Computed values

* monoclinic BiSbSe2Te2 (No. 8), SL with (m, n) = (1, 1): DFT (r2SCAN) (remark: doubtful) hole mass (harmonic mean over directions) 0.275 m_e
* triclinic H2In2SSe (No. 2), SL with (m, n) = (2, 2): rSCAN hole mass (harmonic mean over directions) 2.305 m_e
* delafossite AlCuO2 (No. 166): DFT-PBEsol (remark: doubtful) hole mass (harmonic mean over directions) 2.109 m_e; vs observed: hole mass 0.9 m_e (delafossite 3R, single crystal, in the basal plane, 300 K, ARPES)
* Ca2ZrPbO6 (C2/m): DFT (r2SCAN) (remark: doubtful: two programs disagree under PBEsol) hole mass (harmonic mean over directions) 1.533 m_e
* MgAs2 (I4122): DFT-PBEsol hole mass (harmonic mean over directions) 0.243 m_e, shear modulus (Hill average) 16.35 GPa, Young's modulus (Hill average) 43.31 GPa, elastic constant C11 46.40 GPa, elastic constant C12 37.32 GPa, elastic constant C13 31.54 GPa
* cubic CoNbSi (No. 216): MS2 hole mass (harmonic mean over directions) 0.571 m_e
* trigonal GdLuO3 (No. 156), SL with (m, n) = (1, 1): MVS hole mass (harmonic mean over directions) 1.002 m_e, largest spin moment on one atom 6.747 μB
* Zn2SnGeAs4 (I-4), 1 + 1 superlattice: DFT (r2SCAN) (remark: doubtful: a label or description may not fit the structure that was computed) hole mass (harmonic mean over directions) 0.079 m_e
* orthorhombic AlGaTe3 (No. 44), SL with (m, n) = (1, 1): DFT-PBEsol hole mass (harmonic mean over directions) 0.295 m_e, median energy of the optical transitions 4.177 eV
* orthorhombic ordered GaAs0.5P0.5 (No. 26), SL with (m, n) = (1, 1): hybrid DFT (HSE06) hole mass (harmonic mean over directions) 0.221 m_e
* tetragonal ordered NaSrZn0.5Hg0.5Bi (No. 115), SL with (m, n) = (2, 2): hybrid DFT (HSE06) hole mass (harmonic mean over directions) 0.236 m_e
* tetragonal AsB2P (No. 115), SL with (m, n) = (4, 4): DFT-PBEsol hole mass (harmonic mean over directions) 0.274 m_e, median energy of the optical transitions 5.743 eV
* tetragonal LaO4V: DFT (r2SCAN) (remark: doubtful) hole mass (harmonic mean over directions) 1.566 m_e
* trigonal ordered AgAl0.5Ga0.5S2 (No. 156), SL with (m, n) = (2, 2): hybrid DFT (HSE06) hole mass (harmonic mean over directions) 0.651 m_e
* monoclinic ordered Sc0.5Al0.25Ga0.25N (No. 6), SL with (m, n) = (2, 2): TASK (remark: doubtful) hole mass (harmonic mean over directions) 1.422 m_e
* YLuH2ClI3 (P3m1), 1 + 1 superlattice: optB88-vdW hole mass (harmonic mean over directions) 1.289 m_e
* MgAl2Se4 (P-42m): DFT (r2SCAN) (remark: doubtful) hole mass (harmonic mean over directions) 0.886 m_e
* monoclinic AgAuO4P2 (No. 6), SL with (m, n) = (1, 1): r²SCAN+D3(BJ) (remark: doubtful) hole mass (harmonic mean over directions) 0.223 m_e
* hexagonal Br2HLu (No. 194): r²SCAN+D3(BJ) hole mass (harmonic mean over directions) 1.306 m_e
* monoclinic Ba2MgS2Se2Sr (No. 10), SL with (m, n) = (2, 2): DFT-PBEsol hole mass (harmonic mean over directions) 0.473 m_e
* ReGaSi (P4/nmm): r²SCAN-L (remark: doubtful) hole mass (harmonic mean over directions) 0.214 m_e
* orthorhombic CaMgO6Sn2 (No. 38), SL with (m, n) = (1, 1): DFT (r2SCAN) (remark: doubtful) hole mass (harmonic mean over directions) 2.567 m_e
* trigonal ordered Mg0.5Zn0.5S (No. 156), SL with (m, n) = (1, 1): BLYP+U hole mass (harmonic mean over directions) 0.515 m_e, shear modulus (Hill average) 25.41 GPa, Young's modulus (Hill average) 66.09 GPa, Poisson's ratio (Hill average) 0.300, longitudinal speed of sound in a polycrystal 5.618 km/s, transverse speed of sound in a polycrystal 3.001 km/s
* tetragonal N2SnSr (No. 122): DFT-PBEsol hole mass (harmonic mean over directions) 0.599 m_e